CoK2O3 (Cmce) / r2SCAN / mean atomic volume: 16.9 Å^3/atom
ZnRb5GeBr3 (Cmcm) / r2SCAN / mean atomic volume: 40.0 Å^3/atom
GaV3Hf2 (P63/mmc) / r2SCAN / mean atomic volume: 16.7 Å^3/atom
In2PtTe5 (R3m) / r²SCAN+rVV10 / mean atomic volume: 30.1 Å^3/atom
Ni3LiO4 (I41) / r²SCAN+U / mean atomic volume: 8.8 Å^3/atom
GeW2S6 (P21/c) / r²SCAN+rVV10 / mean atomic volume: 22.0 Å^3/atom
W6B (Cmcm) / r2SCAN / mean atomic volume: 14.3 Å^3/atom
Sr4O3 (P-3m1) / r2SCAN / mean atomic volume: 21.2 Å^3/atom
CaGeO4 (P2/c) / r2SCAN / mean atomic volume: 13.8 Å^3/atom
TaSnO4 (C2/c) / r²SCAN+rVV10 / mean atomic volume: 12.6 Å^3/atom
AlCo2Mn5 (Pmn21) / r2SCAN / mean atomic volume: 13.0 Å^3/atom
GaNbTe3 (P4/nmm) / r²SCAN+rVV10 / mean atomic volume: 29.1 Å^3/atom
ZrMo2O7 (P21) / r²SCAN+rVV10 / mean atomic volume: 11.8 Å^3/atom
CaMnSi2O6 (C2/c) / r²SCAN+U / mean atomic volume: 11.6 Å^3/atom; vs measured: volume = 11.48 Å³/atom (diffraction)
Ti6Cr6Ge3SiSb2 (P21/m) / r2SCAN / mean atomic volume: 16.1 Å^3/atom
YCuSi (P-6m2), no spin / r2SCAN / mean atomic volume: 18.8 Å^3/atom; vs measured: YCuSi (P63/mmc): volume = 18.49 Å³/atom (diffraction)
LuIrO4 (Cmmm) / r2SCAN / mean atomic volume: 12.3 Å^3/atom
V2MgS3 (P63/mmc) / r2SCAN / mean atomic volume: 16.5 Å^3/atom
Ru3O4 (P-1) / r2SCAN / mean atomic volume: 10.9 Å^3/atom
BeSiN2 (P-4m2) / r2SCAN / mean atomic volume: 8.3 Å^3/atom; vs measured: BeSiN2 (Pna21): volume = 8.36 Å³/atom (diffraction)
Fe8Mn3Th3B4 (P6/mmm) / r2SCAN / mean atomic volume: 13.3 Å^3/atom
RbBC8 (Pm) / r²SCAN+rVV10 / mean atomic volume: 13.8 Å^3/atom
Sn2Ni2Co (Pnma) / r2SCAN / mean atomic volume: 14.9 Å^3/atom
AlMn3NaO8 (P21) / HSE06 / mean atomic volume: 10.2 Å^3/atom